Q: What does PBE give for body-centered cubic molybdenum?
A: The B0 is 260 GPa.
When Mo (Im-3m) is measured, the bulk modulus is 261 GPa (bcc).

Q: What does LDA give for the (11-20) surface of BaAu2 (P6/mmm) (7.2 Å film)?
A: The work function Φ is 3.57 eV.

Q: What does PBE give for a (010)-oriented chromium arsenide surface (Pnma, no. 62) (5.4 Å film)?
A: The magnetization M is 1.41 μ_B/atom.

Task: estimate the HSE06@PBE result for a (110)-oriented antifluorite sodium selenide surface (4.8 Å film).
Answer: computed bandgap 2.90 eV

Q: What does Stillinger-Weber (force field) give for the (10-10) surface of wurtzite CdS (P63mc) (14.6 Å film)?
A: The specific surface energy is 0.80 J/m².

Q: What does PBE give for Al4C3Ga8 (C2, no. 5)?
A: The average volume per atom is 19.7 Å^3/atom.

Q: What does PBEsol give for ordered Sc0.8In0.2N (Immm, no. 71)?
A: The directionally averaged hole effective mass (harmonic mean) is 0.459 m0, the GH is 143.2 GPa, the VRH-averaged elastic modulus E is 349.8 GPa, the ν (Hill average) is 0.221 and the isotropic aggregate VP is 8.689 km s⁻¹.

Task: estimate the LDA result for a (10-10)-cut slab of aluminum arsenide (about 14 Å thick).
Answer: computed bandgap 1.42 eV

Task: estimate the PBE result for a (11-20)-oriented Cd2MgTe3 surface (P3m1, no. 156) (7.0 Å film).
Answer: computed bandgap 1.75 eV

Q: What does MACE-MPA-0 (machine-learned potential) give for Hf_Ti in MoTi (Pm-3m, no. 221) (1 in 16)?
A: The substitution energy is 0.28 eV.

Task: estimate the PBEsol result for a (100)-oriented epsilon-Cu3Sn surface (Pmmn, no. 59) (6.4 Å film).
Answer: specific surface energy 1.10 J/m²

Task: estimate the PBEsol result for RbCuTiP2 (P-4m2).
Answer: average volume per atom 24.5 Å^3/atom

Q: What does PBEsol give for ordered Mg0.75Zn0.25S (Pm-3m, no. 221)?
A: The average volume per atom is 17.0 Å^3/atom.

Task: estimate the PBE+D3 result for a (11-20)-oriented WZ gallium arsenide surface (8.0 Å film) (remark: doubtful: it includes the strain energy of another functional's geometry).
Answer: specific surface energy 0.67 J/m²
Measurements on GaAs (zinc-blende, F-43m) find a surface energy of 0.86 J/m² ((110) face).

Task: estimate the PBEsol result for the (11-20) surface of PtSeTe (P3m1) (9.8 Å film).
Answer: work function Φ 4.76 eV

Q: What does PET-OMat-S (machine-learned potential) give for C_As (site 4 of 6) in Al3As6Ga2In (P1, no. 1) (1 in 12)?
A: The substitution energy is 2.63 eV.

Q: What does r2SCAN give for AlGa (P4/mmm) (remark: doubtful: the cell and its end members may not have kept one structure)?
A: The mixing energy relative to Al and Ga in the Fm-3m structure is 27.96 meV atom⁻¹.

Task: estimate the SevenNet-l3i5 (machine-learned potential) result for ordered Hf0.6Zr0.4C (Immm, no. 71).
Answer: average volume per atom 12.8 Å^3/atom

Task: estimate the PBE+D3(BJ) result for a sheet of Pt3SSe5 (R3) (1 layer).
Answer: computed bandgap 1.43 eV

Q: What does PBEsol give for Ge5NbSiW2 (Cm, no. 8)?
A: The length of lattice vector a is 12.45 Å, the lattice constant b is 4.672 Å, the cell length c is 4.728 Å, the theoretical density is 10.50 g/cm^3, the mean NN distance is 2.671 Å and the cell angle beta (conventional cell) is 101.6 °.

Q: What does PBE+D3(BJ) give for neutral H_i in ordered Cs0.25Rb0.75H (Pm-3m, no. 221) (32-atom cell, from the pure elements) (remark: doubtful: it includes the strain energy of another functional's geometry)?
A: The E_f is 1.11 eV.

Q: What does r2SCAN+SOC give for Cs2ZrPAs (Immm)?
A: The electronic density of states near the Fermi level (within about 0.2 eV) is 1.130 states/eV per atom.

Task: estimate the PBE+D3 result for a two-dimensional crystal of BiSbSeTe2 (Pm, no. 6) (2 layers) (remark: doubtful).
Answer: ionization potential 4.73 eV

Q: What does revPBE give for a two-dimensional crystal of ordered Mo0.75W0.25Te2?
A: The work function Φ is 4.47 eV.

Task: estimate the PBE+D3 result for a two-dimensional crystal of 10H-lead iodide (P3m1, no. 156) (2 layers).
Answer: computed bandgap 2.44 eV
Measurements on PbI2 (R-3m) find a band gap of 2.8 eV (film, 2 layers, scanning tunnelling spectroscopy).

Q: What does LDA give for 2H-aluminum nitride?
A: The computed largest energy gap near the Fermi level is 4.364 eV and the computed E_LUMO − E_HOMO is 4.364 eV.
When AlN (P63mc) is measured, the band gap is 6.2 eV (wurtzite, 300 K, direct).

Task: estimate the PBEsol result for O8Ru3W (R-3, no. 148).
Answer: electronic density of states near the Fermi level (within about 0.4 eV) 0.618 states/eV per atom

Q: What does revPBE give for In_Si in ordered Pt2Ge0.5Si0.5 (C2/m, no. 12) (1 in 4) (remark: doubtful: it includes the strain energy of another functional's geometry)?
A: The substitution energy is 1.74 eV.

Q: What does r2SCAN give for AsGa5NP3 (Imm2, no. 44)?
A: The enthalpy of formation is -0.39 eV per atom.

Q: What does r2SCAN+D3(BJ) give for a two-dimensional crystal of ordered In0.5Ga0.5S0.5Se0.5 (Cm, no. 8) (2 layers)?
A: The computed bandgap is 1.80 eV.

Task: estimate the HSE03 result for a two-dimensional crystal of SbScSeTe2 (R3m, no. 160) (2 layers) (remark: doubtful).
Answer: ionization potential 4.64 eV

Q: What does AM05 give for ordered Hf0.75Ti0.25N (Pm-3m, no. 221)?
A: The electronic density of states near the Fermi level (within about 0.4 eV) is 0.374 states/eV per atom.